Relaxed structures from a DFT study of Ir on Cd's site in CdS (F-43m)

They can include metastable forms and reference structures, such as a clean host or a free molecule. Learned potentials proposed many of the starting structures, and made any amorphous part.

A periodic cell (Cd63IrS64, atomic moments summing to 2.3 μB), relaxed in r2SCAN:
128
Lattice="-11.755 0 11.755 0 11.755 11.755 -11.755 11.755 0" pbc="T T T"
Cd -5.872 2.935 2.935
S -4.407 4.405 4.407
S -7.348 7.346 4.407
S -10.291 10.287 4.4
S -13.22 13.216 4.4
Cd -8.82 2.935 5.883
Cd -2.935 2.935 5.871
Cd -5.878 5.88 5.877
Cd -14.693 8.818 5.876
Cd -8.821 8.823 5.872
Cd -11.756 11.755 5.875
Cd -8.819 14.692 5.873
S -7.347 4.405 7.348
S -10.286 7.343 7.345
S -4.407 7.346 7.348
S -13.224 10.283 7.347
S -7.346 10.284 7.345
S -16.164 13.221 7.345
S -10.287 13.221 7.347
S -13.224 16.16 7.344
Cd -5.883 2.935 8.819
Cd -14.691 5.872 8.819
Cd -8.82 5.874 8.819
Cd -2.936 5.881 8.818
Cd -17.634 8.818 8.818
Cd -11.755 8.816 8.816
Cd -5.873 8.822 8.819
Cd -14.694 11.756 8.816
Cd -8.817 11.756 8.816
Cd -11.756 14.695 8.816
Cd -5.873 14.692 8.819
Cd -8.818 17.634 8.818
S -10.29 4.398 10.291
S -13.224 7.344 10.286
S -7.345 7.343 10.286
S -16.162 10.283 10.286
S -10.286 10.282 10.286
S -4.401 10.287 10.29
S -19.109 13.216 10.29
S -13.224 13.221 10.286
S -7.347 13.221 10.287
S -16.165 16.16 10.286
S -10.286 16.16 10.286
S -13.221 19.103 10.289
Cd -8.855 2.901 11.758
Cd -11.755 5.877 11.755
Cd -14.694 8.816 11.755
Cd -8.817 8.816 11.754
Cd -17.634 11.755 11.754
Cd -11.755 11.755 11.755
Cd -5.877 11.756 11.755
Cd -14.694 14.695 11.754
Cd -8.816 14.695 11.755
Cd -17.636 17.63 11.762
Cd -11.755 17.635 11.755
Cd -14.665 20.6 11.758
Ir -11.754 23.487 11.756
S -22.144 13.118 13.12
S -13.132 22.127 13.132
S -13.219 4.397 13.219
S -16.164 7.343 13.224
S -10.286 7.344 13.224
S -19.109 10.287 13.22
S -13.224 10.282 13.225
S -7.347 10.283 13.224
S -16.162 13.221 13.224
S -10.286 13.221 13.225
S -4.401 13.216 13.221
S -19.124 16.137 13.215
S -13.223 16.16 13.224
S -7.345 16.16 13.224
S -16.148 19.113 13.217
S -10.289 19.103 13.222
Cd -14.69 5.874 14.69
Cd -8.819 5.873 14.69
Cd -17.637 8.822 14.69
Cd -11.755 8.816 14.694
Cd -5.876 8.818 14.692
Cd -20.608 11.762 14.657
Cd -14.694 11.756 14.694
Cd -8.816 11.756 14.694
Cd -23.506 14.655 14.654
Cd -17.637 14.692 14.691
Cd -11.755 14.695 14.694
Cd -14.693 17.634 14.692
Cd -8.819 17.636 14.691
Cd -11.76 20.599 14.664
Cd -14.661 23.505 14.66
S -19.122 13.213 16.143
S -22.05 16.137 16.141
S -13.217 19.113 16.148
S -16.146 22.043 16.146
S -13.224 7.343 16.165
S -16.164 10.284 16.165
S -10.286 10.283 16.163
S -13.223 13.221 16.163
S -7.345 13.22 16.165
S -16.163 16.157 16.163
S -10.286 16.16 16.166
S -19.103 19.097 16.162
Cd -14.69 8.822 17.637
Cd -8.818 8.818 17.634
Cd -17.633 11.765 17.632
Cd -11.755 11.755 17.634
Cd -14.691 14.692 17.637
Cd -23.502 17.63 17.628
Cd -17.633 17.632 17.632
Cd -11.764 17.629 17.636
Cd -17.633 23.502 17.632
S -13.219 10.287 19.11
S -16.142 13.213 19.123
S -10.289 13.216 19.11
S -13.215 16.136 19.125
S -19.102 16.157 19.103
S -22.048 19.113 19.117
S -16.162 19.097 19.104
S -19.119 22.043 19.119
Cd -14.657 11.762 20.608
Cd -11.759 14.655 20.611
Cd -23.506 20.6 20.6
Cd -20.604 23.505 20.604
S -19.117 19.113 22.048
S -13.119 13.116 22.146
S -16.14 16.136 22.05
S -22.133 22.127 22.133
Cd -14.654 14.655 23.506
Cd -17.629 17.629 23.502
Cd -20.601 20.6 23.506

A periodic cell (Cd63IrS64, charge +2, atomic moments summing to 0.7 μB), relaxed in r2SCAN:
128
Lattice="-11.755 0 11.755 0 11.755 11.755 -11.755 11.755 0" pbc="T T T"
Cd -8.816 8.833 0.054
Cd -8.813 5.871 2.941
Cd -2.935 5.858 2.933
Cd -11.698 8.83 2.946
Cd -5.854 8.784 2.95
Cd -2.955 0.071 2.958
Cd -0.032 2.936 2.967
Cd -8.751 11.678 3.007
S -4.402 4.392 4.404
S -7.346 7.334 4.409
S -10.282 10.278 4.44
S -13.205 13.205 4.429
Cd -5.878 -0.001 5.878
Cd -5.877 5.864 5.878
Cd -14.689 8.821 5.886
Cd -8.802 8.782 5.906
Cd -2.952 8.785 5.851
Cd -11.746 11.745 5.93
Cd -5.881 11.745 5.875
Cd -14.699 14.702 5.896
Cd -8.817 14.695 5.896
S -4.407 7.336 7.348
S -7.347 10.28 7.349
S -16.163 13.212 7.349
S -7.351 4.392 7.353
S -10.294 7.322 7.359
S -13.226 10.272 7.359
S -10.279 13.227 7.358
S -13.216 16.165 7.351
Cd -3.01 11.685 8.742
Cd -8.801 0.072 8.798
Cd -14.695 5.889 8.815
Cd -8.821 5.858 8.822
Cd -2.942 5.873 8.815
Cd -17.626 8.822 8.822
Cd -11.75 8.811 8.825
Cd -5.901 8.786 8.806
Cd -0.058 8.834 8.811
Cd -8.821 11.745 8.822
Cd -14.687 11.756 8.825
Cd -17.618 14.701 8.814
Cd -11.759 14.69 8.824
Cd -5.899 14.696 8.814
Cd -8.826 17.637 8.824
S -10.308 4.363 10.305
S -13.225 7.336 10.286
S -7.357 7.325 10.294
S -16.153 10.273 10.285
S -10.287 10.278 10.287
S -4.432 10.284 10.283
S -19.087 13.205 10.307
S -13.223 13.221 10.288
S -7.357 13.227 10.279
S -16.161 16.165 10.295
S -10.283 16.16 10.283
S -13.21 19.109 10.3
Cd -8.796 2.931 11.728
Cd -8.826 8.812 11.749
Cd -2.939 8.836 11.701
Cd -5.927 11.747 11.746
Ir -11.758 0.077 11.754
Cd -11.756 5.894 11.754
Cd -14.686 8.812 11.76
Cd -17.584 11.745 11.765
Cd -11.756 11.752 11.755
Cd -14.687 14.69 11.752
Cd -8.824 14.69 11.758
Cd -2.964 14.688 11.778
Cd -17.626 17.637 11.763
Cd -11.755 17.6 11.755
S -22.13 12.997 13.144
S -13.038 22.246 13.051
S -13.205 4.364 13.203
S -16.154 7.323 13.216
S -10.287 7.337 13.223
S -19.076 10.28 13.227
S -13.224 10.278 13.223
S -7.358 10.273 13.225
S -16.154 13.227 13.231
S -10.288 13.221 13.222
S -4.422 13.205 13.205
S -19.123 16.138 13.226
S -13.228 16.16 13.227
S -7.348 16.163 13.216
S -16.127 19.143 13.213
S -10.299 19.106 13.212
Cd -8.818 5.889 14.693
Cd -11.761 8.812 14.684
Cd -5.886 8.822 14.687
Cd -14.69 11.745 14.688
Cd -8.824 11.757 14.685
Cd -17.616 14.694 14.693
Cd -11.752 14.69 14.685
Cd -5.892 14.701 14.697
Cd -14.687 17.636 14.684
S -22.038 16.14 16.146
S -13.216 19.14 16.128
S -16.134 22.046 16.135
S -13.217 7.324 16.152
S -16.164 10.28 16.161
S -10.284 10.273 16.151
S -19.105 13.235 16.161
S -13.232 13.227 16.152
S -7.347 13.212 16.162
S -16.161 16.178 16.156
S -10.294 16.164 16.161
S -19.102 19.107 16.163
Cd -8.823 8.822 17.624
Cd -11.764 11.747 17.58
Cd -14.697 14.696 17.61
Cd -8.811 14.702 17.615
Cd -23.504 17.638 17.64
Cd -17.634 17.638 17.631
Cd -11.762 17.637 17.624
S -13.229 10.283 19.073
S -16.167 13.238 19.098
S -10.305 13.206 19.083
S -13.231 16.14 19.116
S -19.109 16.179 19.105
S -22.052 19.142 19.137
S -16.166 19.106 19.101
S -19.132 22.046 19.131
Cd -11.729 14.691 20.539
S -16.147 16.139 22.036
S -13.141 13.006 22.117
S -19.139 19.141 22.05
S -22.223 22.247 22.22
Cd -17.641 17.637 23.502

A periodic cell (Cd26IrS27, charge +1, atomic moments summing to 1.5 μB), relaxed in r2SCAN with forces of up to 0.19 eV/Å left:
54
Lattice="-8.8163 0 8.8163 0 8.8163 8.8163 -8.8163 8.8163 0" pbc="T T T"
Cd -2.952 2.948 0.018
Cd -0.043 2.954 2.927
Cd -2.963 5.897 2.945
Cd -5.924 8.82 2.905
S -4.425 4.401 4.405
S -7.371 7.344 4.392
S -10.297 10.25 4.373
Cd -2.984 2.897 5.843
Cd -8.815 2.948 5.881
Cd -0.068 5.845 5.885
Cd -5.89 5.895 5.864
Cd -8.844 8.809 5.875
Cd -2.931 8.818 5.903
Cd -5.896 11.723 5.875
S -7.369 4.412 7.348
S -10.311 7.331 7.335
S -4.418 7.343 7.35
S -7.366 10.253 7.34
S -10.319 13.147 7.332
S -13.268 10.251 7.351
Cd -5.903 2.95 8.791
Cd -2.954 5.845 8.763
Cd -8.834 5.901 8.811
Cd -11.768 8.808 8.805
Cd -5.908 8.808 8.815
Cd -8.835 11.714 8.813
Ir -8.831 17.588 8.818
Cd -5.902 14.662 8.865
S -10.125 16.214 10.101
S -16.31 10.184 10.157
S -10.301 4.414 10.277
S -13.251 7.343 10.278
S -7.358 7.329 10.293
S -4.404 10.25 10.272
S -10.308 10.254 10.285
S -7.353 13.149 10.297
S -13.228 13.212 10.284
Cd -8.834 8.808 11.743
Cd -2.922 8.791 11.708
Cd -8.788 14.664 11.744
Cd -5.902 5.866 11.752
Cd -11.773 11.723 11.755
Cd -5.87 11.715 11.78
S -10.296 7.342 13.237
S -7.376 10.25 13.247
S -13.243 10.251 13.223
S -16.184 13.211 13.24
S -10.303 13.213 13.208
S -13.242 16.161 13.224
Cd -5.937 8.794 14.729
Cd -11.77 14.681 14.696
S -13.258 13.213 16.164
S -10.174 10.176 16.291
S -16.361 16.214 16.343

A periodic cell (Cd26IrS27, charge +3), relaxed in HSE06 with forces of up to 0.18 eV/Å left:
54
Lattice="-8.8163 0 8.8163 0 8.8163 8.8163 -8.8163 8.8163 0" pbc="T T T"
Cd -3.003 2.987 0.107
Cd -5.818 5.805 0.09
Cd -5.871 2.945 2.945
Cd -2.948 5.864 2.94
Cd -2.996 0.087 3
Cd -0.109 3.001 3.008
Cd -8.728 5.805 2.996
Cd -5.826 8.705 2.989
S -4.407 4.397 4.41
S -7.363 7.342 4.416
S -10.274 10.261 4.426
Cd -5.817 0.087 5.823
Cd -8.709 2.99 5.81
Cd -0.092 5.826 5.825
Cd -3.035 8.692 5.782
Cd -2.942 2.947 5.874
Cd -11.738 5.876 5.893
Cd -5.877 5.864 5.869
Cd -8.819 8.806 5.918
Cd -5.9 11.732 5.888
S -10.288 7.326 7.343
S -7.349 10.273 7.344
S -7.361 4.407 7.357
S -4.426 7.346 7.356
S -13.206 10.262 7.358
S -10.274 13.209 7.36
Cd -5.811 2.998 8.708
Cd -2.992 5.826 8.725
Cd -8.816 5.914 8.816
Cd -11.714 8.806 8.813
Cd -5.923 8.815 8.815
Cd -8.821 11.71 8.811
Ir -8.814 17.598 8.818
S -16.37 10.078 10.077
S -10.106 16.337 10.105
S -10.275 4.408 10.271
S -13.214 7.342 10.27
S -7.346 7.334 10.287
S -10.289 10.273 10.282
S -4.424 10.257 10.279
S -13.224 13.216 10.286
S -7.361 13.197 10.272
Cd -5.895 5.89 11.738
Cd -8.818 8.815 11.71
Cd -11.744 11.732 11.73
S -10.277 7.347 13.207
S -13.239 10.284 13.209
S -7.354 10.257 13.209
S -16.161 13.217 13.227
S -10.293 13.199 13.223
S -13.222 16.145 13.229
S -13.223 13.199 16.157
S -16.34 16.335 16.346
S -10.081 10.066 16.372

A periodic cell (Cd26IrS27, charge +2, net moment 1 μB), relaxed in HSE06:
54
Lattice="-8.8163 0 8.8163 0 8.8163 8.8163 -8.8163 8.8163 0" pbc="T T T"
Cd -5.866 5.876 0.06
Cd -2.933 5.827 2.927
Cd -2.965 0.077 2.966
Cd -0.045 2.943 2.979
Cd -8.753 5.872 2.955
Cd -5.812 8.717 3.007
S -4.407 4.38 4.409
S -7.345 7.324 4.441
S -10.272 10.262 4.43
Cd -5.853 0.078 5.85
Cd -3.014 8.726 5.799
Cd -2.937 2.945 5.883
Cd -5.884 5.827 5.888
Cd -11.749 5.88 5.884
Cd -0.068 5.879 5.859
Cd -8.813 8.799 5.913
Cd -5.897 11.749 5.889
S -4.435 7.331 7.345
S -7.349 10.277 7.348
S -7.368 4.353 7.363
S -10.283 7.318 7.35
S -13.208 10.261 7.363
S -10.274 13.221 7.359
Ir -8.82 0.074 8.813
Cd -5.846 2.937 8.777
Cd -8.818 5.874 8.815
Cd -2.953 5.88 8.752
Cd -11.722 8.799 8.819
Cd -5.914 8.802 8.81
Cd -8.818 11.73 8.814
Cd -2.978 11.755 8.847
S -10.092 16.362 10.104
S -16.248 10.035 10.209
S -10.269 4.354 10.264
S -13.197 7.326 10.286
S -7.351 7.319 10.28
S -10.286 10.276 10.281
S -4.424 10.261 10.269
S -13.218 13.228 10.273
S -7.359 13.217 10.274
Cd -5.887 5.884 11.745
Cd -8.822 8.802 11.715
Cd -11.745 11.749 11.732
Cd -5.88 11.76 11.748
S -10.29 7.329 13.191
S -13.231 10.301 13.217
S -7.361 10.262 13.203
S -16.172 13.229 13.233
S -10.285 13.226 13.21
S -13.225 16.168 13.224
Cd -8.782 11.758 14.647
S -10.211 10.049 16.231
S -13.238 13.226 16.167
S -16.353 16.362 16.351

A periodic cell (Cd26IrS27, charge +1, net moment 2 μB), relaxed in HSE06:
54
Lattice="-8.8163 0 8.8163 0 8.8163 8.8163 -8.8163 8.8163 0" pbc="T T T"
Cd -5.885 5.883 0.043
Cd -2.889 0.026 2.876
Cd -8.749 5.875 2.921
S -4.404 4.403 4.387
S -7.333 7.369 4.383
S -10.263 10.28 4.372
Cd -2.956 2.915 5.84
Cd -5.857 5.905 5.845
Cd -5.926 0.027 5.902
Cd -8.793 2.991 5.856
Cd -11.753 5.922 5.862
Cd -0.067 5.876 5.856
Cd -8.805 8.831 5.864
S -7.343 4.446 7.328
S -10.284 7.371 7.328
S -4.39 7.372 7.321
S -13.246 10.28 7.347
S -7.334 10.291 7.32
S -10.288 13.182 7.321
Cd -2.927 5.878 8.735
Ir -8.811 0.023 8.804
Cd -11.742 2.984 8.814
Cd -5.883 2.984 8.778
Cd -8.814 5.924 8.795
Cd -11.747 8.833 8.803
Cd -5.878 8.831 8.788
Cd -8.811 11.737 8.797
S -10.078 16.238 10.079
S -16.277 10.221 10.167
S -4.378 10.28 10.245
S -10.281 4.447 10.266
S -13.234 7.372 10.273
S -7.342 7.37 10.266
S -10.291 10.293 10.274
S -7.336 13.185 10.275
S -13.216 13.258 10.261
Cd -8.838 2.991 11.738
Cd -11.769 5.906 11.745
Cd -5.877 5.923 11.734
Cd -8.821 8.833 11.727
Cd -14.704 8.851 11.726
Cd -5.854 11.732 11.749
Cd -11.752 11.779 11.73
S -10.291 7.371 13.21
S -13.222 10.312 13.207
S -7.362 10.284 13.223
S -16.162 13.258 13.213
S -10.284 13.258 13.198
S -13.221 16.219 13.207
Cd -11.736 8.854 14.685
Cd -14.695 11.782 14.681
S -10.16 10.217 16.249
S -13.228 13.259 16.152
S -16.368 16.241 16.333

A periodic cell (Cd26IrS27, net moment 3 μB), relaxed in HSE06:
54
Lattice="-8.8163 0 8.8163 0 8.8163 8.8163 -8.8163 8.8163 0" pbc="T T T"
Cd -2.916 0.001 2.915
Cd -5.879 2.947 2.938
Cd -8.823 5.898 2.926
S -4.407 4.408 4.408
S -7.35 7.351 4.406
S -10.284 10.282 4.407
Cd -5.9 0.001 5.901
Cd -8.821 2.919 5.907
Cd -2.939 2.948 5.876
Cd -11.756 5.883 5.877
Cd -5.875 5.894 5.873
Cd -8.817 8.826 5.881
S -7.345 4.41 7.347
S -10.286 7.345 7.347
S -13.223 10.282 7.348
S -7.346 10.287 7.348
S -10.283 13.225 7.349
S -4.406 7.351 7.351
Cd -11.726 2.919 8.812
Cd -5.905 2.92 8.82
Cd -14.706 5.899 8.812
Cd -8.816 5.886 8.816
Cd -2.926 5.899 8.82
Cd -11.751 8.826 8.816
Cd -5.881 8.826 8.817
Cd -8.817 11.764 8.816
Ir -8.814 17.605 8.818
S -16.256 10.186 10.191
S -10.201 16.235 10.202
S -10.285 4.41 10.288
S -7.344 7.345 10.288
S -13.225 7.352 10.284
S -10.285 10.287 10.287
S -4.406 10.282 10.286
S -13.228 13.216 10.278
S -7.348 13.225 10.285
Cd -8.811 2.92 11.726
Cd -14.716 8.834 11.733
Cd -11.758 5.893 11.757
Cd -5.876 5.883 11.756
Cd -8.816 8.825 11.752
Cd -11.756 11.761 11.757
S -10.281 7.351 13.228
S -13.223 10.278 13.226
S -7.347 10.282 13.227
S -16.17 13.216 13.22
S -10.277 13.216 13.232
S -13.223 16.173 13.226
Cd -8.811 5.899 14.707
Cd -11.732 8.834 14.717
Cd -14.691 11.761 14.693
S -13.217 13.215 16.173
S -16.246 16.234 16.249
S -10.189 10.184 16.261

A periodic cell (Cd26IrS27, charge -1, net moment 2 μB), relaxed in HSE06 with forces of up to 0.16 eV/Å left:
54
Lattice="-8.8163 0 8.8163 0 8.8163 8.8163 -8.8163 8.8163 0" pbc="T T T"
Cd -2.91 5.824 2.918
Cd -5.845 8.786 2.97
S -4.405 4.379 4.41
S -7.34 7.311 4.434
S -10.279 10.267 4.417
Cd -2.973 8.793 5.844
Cd -5.9 5.824 5.904
Cd -8.806 8.808 5.877
Cd -11.741 11.754 5.891
S -4.428 7.313 7.344
S -7.342 10.285 7.347
S -7.362 4.332 7.363
S -10.277 7.323 7.355
S -13.217 10.267 7.352
S -10.279 13.236 7.352
Ir -8.82 0.297 8.813
Cd -8.817 5.836 8.816
Cd -11.756 8.807 8.824
Cd -5.874 8.809 8.81
Cd -8.815 11.774 8.818
Cd -14.711 11.69 8.872
Cd -11.676 14.789 8.854
S -10.137 16.345 10.14
S -10.268 4.331 10.272
S -13.197 7.31 10.293
S -7.355 7.326 10.278
S -16.142 10.154 10.308
S -10.287 10.286 10.289
S -4.412 10.268 10.284
S -13.209 13.249 10.262
S -7.348 13.234 10.285
Cd -17.575 11.691 11.741
Cd -5.888 11.753 11.745
Cd -8.854 14.79 11.678
Cd -11.697 17.604 11.7
Cd -8.825 8.809 11.756
Cd -11.758 11.787 11.753
Cd -14.687 14.695 11.761
S -10.288 7.314 13.207
S -13.226 10.307 13.223
S -7.35 10.267 13.22
S -16.183 13.248 13.242
S -10.267 13.25 13.205
S -13.225 16.183 13.224
Cd -8.873 11.698 14.702
Cd -14.694 11.787 14.693
Cd -11.765 14.695 14.685
Cd -17.593 14.79 14.773
Cd -14.75 17.604 14.75
S -10.309 10.168 16.137
S -13.242 13.249 16.185
S -16.308 16.346 16.313
Cd -11.744 11.696 17.576
Cd -14.771 14.789 17.597

A periodic cell (Cd26IrS27, charge -3), relaxed in HSE06 with forces of up to 0.24 eV/Å left:
54
Lattice="-8.8163 0 8.8163 0 8.8163 8.8163 -8.8163 8.8163 0" pbc="T T T"
S -4.41 4.411 4.391
S -7.335 7.359 4.388
S -10.272 10.281 4.364
Cd -2.962 2.891 5.829
Cd -0.087 5.73 5.76
Cd -8.812 8.842 5.849
Cd -5.861 5.917 5.884
Cd -6.577 0.506 6.628
S -7.346 4.43 7.328
S -10.284 7.369 7.341
S -4.361 7.364 7.339
S -7.324 10.293 7.33
S -10.337 13.139 7.343
S -13.19 10.369 7.416
Ir -17.114 8.761 8.586
Cd -8.817 5.886 8.807
Cd -11.784 8.824 8.817
Cd -5.834 8.832 8.81
Cd -8.817 11.753 8.815
Cd -5.906 14.602 8.809
Cd -11.594 14.812 8.846
Cd -14.687 11.847 8.911
S -16.257 10.259 10.111
S -10.008 16.335 10.082
S -10.322 4.422 10.248
S -13.28 7.335 10.248
S -7.345 7.364 10.279
S -10.292 10.271 10.304
S -4.344 10.271 10.262
S -7.343 13.138 10.34
S -13.166 13.342 10.304
Cd -8.8 2.897 11.632
Cd -14.795 8.904 11.646
Cd -11.783 5.913 11.711
Cd -8.844 14.763 11.658
Cd -11.651 17.492 11.657
Cd -8.815 8.811 11.801
Cd -5.836 11.67 11.772
Cd -11.765 11.794 11.766
Cd -14.624 14.81 11.832
S -16.137 13.172 13.117
S -10.328 7.34 13.22
S -13.233 10.266 13.176
S -7.403 10.332 13.233
S -10.31 13.312 13.202
S -13.245 16.328 13.251
Cd -11.848 14.792 14.636
Cd -14.653 11.783 14.652
Cd -8.972 11.768 14.734
Cd -11.649 8.991 14.79
S -13.16 13.187 16.153
S -16.324 15.791 16.17
S -9.934 10.053 16.342
Cd -11.598 11.611 17.469

A periodic cell (Cd26IrS27, charge -2, net moment 1 μB), relaxed in HSE06 with forces of up to 0.17 eV/Å left:
54
Lattice="-8.8163 0 8.8163 0 8.8163 8.8163 -8.8163 8.8163 0" pbc="T T T"
Cd -2.904 5.809 2.907
Cd -8.771 11.676 2.92
Cd -5.826 8.723 2.978
S -4.403 4.375 4.405
S -7.346 7.283 4.432
S -10.285 10.265 4.427
Cd -2.968 8.733 5.837
Cd -5.904 5.805 5.906
Cd -8.803 8.795 5.866
Cd -11.729 11.767 5.9
S -10.276 7.311 7.343
S -4.429 7.285 7.348
S -13.201 10.263 7.342
S -7.338 10.268 7.339
S -7.363 4.322 7.366
S -10.264 13.243 7.358
Ir -8.808 0.523 8.828
Cd -8.813 5.835 8.811
Cd -11.754 8.795 8.816
Cd -5.866 8.796 8.803
Cd -2.918 11.677 8.768
Cd -8.809 11.765 8.81
Cd -14.708 11.673 8.859
Cd -11.633 14.811 8.887
S -10.107 16.436 10.111
S -10.26 4.325 10.264
S -13.19 7.284 10.274
S -7.344 7.313 10.277
S -10.28 10.267 10.28
S -4.424 10.266 10.286
S -13.191 13.234 10.255
S -7.358 13.245 10.267
S -16.089 10.165 10.358
Cd -8.891 14.807 11.638
Cd -5.9 11.768 11.728
Cd -11.704 17.596 11.704
Cd -8.818 8.796 11.755
Cd -11.755 11.764 11.75
Cd -14.681 14.664 11.756
S -10.272 7.286 13.196
S -13.213 10.264 13.221
S -7.341 10.264 13.203
S -16.18 13.234 13.248
S -10.258 13.23 13.193
S -13.223 16.157 13.222
Cd -8.861 11.674 14.707
Cd -14.683 11.763 14.68
Cd -11.759 14.664 14.678
Cd -14.743 17.592 14.742
Cd -17.546 14.81 14.806
S -10.339 10.164 16.105
S -13.247 13.232 16.18
S -16.336 16.438 16.341
Cd -14.803 14.808 17.547

A periodic cell (Cd26IrS27, charge +1), relaxed in HSE06:
54
Lattice="-8.8163 0 8.8163 0 8.8163 8.8163 -8.8163 8.8163 0" pbc="T T T"
Cd -2.924 0.083 2.93
Cd -2.902 5.762 2.902
Cd -8.769 5.973 2.9
Cd -5.775 8.707 3.048
Cd -8.773 11.709 2.968
S -4.404 4.362 4.412
S -10.254 10.27 4.444
S -7.321 7.304 4.478
Cd -3.041 8.723 5.769
Cd -5.891 0.086 5.886
Cd -5.907 5.762 5.922
Cd -11.757 5.902 5.877
Cd -8.797 8.8 5.918
Cd -11.738 11.763 5.899
Cd -5.897 11.791 5.894
S -4.46 7.313 7.324
S -7.384 4.28 7.386
S -10.271 7.318 7.364
S -13.197 10.27 7.379
S -7.344 10.297 7.351
S -10.27 13.247 7.362
Ir -8.813 0.253 8.816
Cd -8.816 5.839 8.816
Cd -2.892 5.975 8.773
Cd -11.722 8.8 8.834
Cd -5.907 8.802 8.801
Cd -2.965 11.712 8.764
Cd -8.813 11.763 8.818
Cd -14.741 5.975 8.86
Cd -14.676 11.702 8.866
S -10.065 16.446 10.076
S -10.246 4.28 10.248
S -13.164 7.306 10.311
S -7.359 7.32 10.269
S -16.145 10.004 10.316
S -10.285 10.298 10.283
S -4.43 10.273 10.257
S -7.356 13.247 10.278
S -13.196 13.274 10.259
Cd -8.832 8.803 11.716
Cd -11.741 11.791 11.732
Cd -5.889 11.765 11.738
Cd -5.877 5.902 11.753
S -10.309 7.312 13.162
S -13.228 10.335 13.221
S -7.375 10.273 13.193
S -10.269 13.276 13.189
S -13.225 16.208 13.225
S -16.184 13.276 13.256
Cd -8.865 5.973 14.732
Cd -8.862 11.715 14.659
S -10.306 10.02 16.136
S -13.259 13.277 16.184
S -16.379 16.445 16.374

A periodic cell (Cd26IrS27, charge +3), relaxed in DD-RSH-CAM:
54
Lattice="-8.8163 0 8.8163 0 8.8163 8.8163 -8.8163 8.8163 0" pbc="T T T"
Cd -3.006 2.99 0.108
Cd -5.817 5.802 0.094
Cd -5.872 2.941 2.944
Cd -2.946 5.865 2.939
Cd -3.001 0.092 3.005
Cd -0.111 3.004 3.011
Cd -8.723 5.802 2.998
Cd -5.825 8.703 2.99
S -4.408 4.397 4.408
S -7.364 7.344 4.42
S -10.273 10.261 4.429
Cd -5.812 0.092 5.817
Cd -8.708 2.993 5.807
Cd -0.098 5.819 5.821
Cd -3.03 8.694 5.787
Cd -2.943 2.944 5.874
Cd -11.738 5.878 5.894
Cd -5.878 5.865 5.87
Cd -8.819 8.807 5.921
Cd -5.901 11.73 5.89
S -10.288 7.328 7.343
S -7.35 10.274 7.344
S -7.363 4.411 7.359
S -4.43 7.349 7.359
S -13.203 10.261 7.359
S -10.272 13.202 7.36
Cd -5.807 3.001 8.706
Cd -2.997 5.819 8.718
Cd -8.817 5.917 8.816
Cd -11.711 8.807 8.813
Cd -5.926 8.815 8.816
Cd -8.82 11.707 8.812
Ir -8.815 17.593 8.818
S -16.371 10.08 10.075
S -10.107 16.336 10.104
S -10.273 4.411 10.27
S -13.211 7.344 10.268
S -7.346 7.334 10.287
S -10.288 10.274 10.282
S -4.427 10.256 10.277
S -13.223 13.216 10.29
S -7.361 13.193 10.271
Cd -5.896 5.89 11.737
Cd -8.818 8.815 11.706
Cd -11.743 11.73 11.73
S -10.274 7.349 13.204
S -13.238 10.285 13.21
S -7.356 10.256 13.206
S -16.158 13.217 13.227
S -10.296 13.202 13.223
S -13.222 16.142 13.228
S -13.224 13.201 16.155
S -16.342 16.336 16.345
S -10.078 10.067 16.374

A periodic cell (Cd26IrS27, charge +2, net moment 1 μB), relaxed in DD-RSH-CAM:
54
Lattice="-8.8163 0 8.8163 0 8.8163 8.8163 -8.8163 8.8163 0" pbc="T T T"
Cd -5.868 5.878 0.061
Cd -2.932 5.826 2.926
Cd -2.96 0.077 2.962
Cd -0.042 2.939 2.975
Cd -8.752 5.875 2.953
Cd -5.81 8.712 3.01
S -4.407 4.38 4.409
S -7.346 7.323 4.442
S -10.271 10.263 4.429
Cd -3.017 8.722 5.796
Cd -5.857 0.077 5.854
Cd -5.885 5.826 5.889
Cd -11.749 5.88 5.883
Cd -0.069 5.881 5.862
Cd -8.813 8.799 5.913
Cd -11.753 11.76 5.884
Cd -5.897 11.75 5.889
S -10.284 7.317 7.35
S -4.436 7.331 7.345
S -7.348 10.277 7.347
S -7.369 4.352 7.364
S -13.208 10.262 7.363
S -10.273 13.222 7.359
Ir -8.821 0.086 8.813
Cd -5.85 2.933 8.779
Cd -8.817 5.873 8.815
Cd -2.95 5.883 8.752
Cd -11.722 8.799 8.818
Cd -5.914 8.802 8.811
Cd -8.818 11.729 8.814
Cd -2.975 11.751 8.845
S -10.079 16.37 10.092
S -16.245 10.025 10.212
S -10.268 4.352 10.264
S -13.196 7.326 10.285
S -7.351 7.319 10.28
S -10.286 10.277 10.281
S -4.423 10.261 10.269
S -13.217 13.229 10.271
S -7.359 13.218 10.273
Cd -5.886 5.883 11.745
Cd -8.822 8.802 11.716
Cd -11.745 11.75 11.732
Cd -5.88 11.758 11.748
S -10.289 7.329 13.191
S -13.231 10.302 13.217
S -7.362 10.263 13.204
S -16.175 13.231 13.234
S -10.283 13.227 13.209
S -13.225 16.171 13.224
Cd -8.784 11.755 14.651
S -10.215 10.041 16.226
S -13.239 13.228 16.169
S -16.364 16.37 16.364
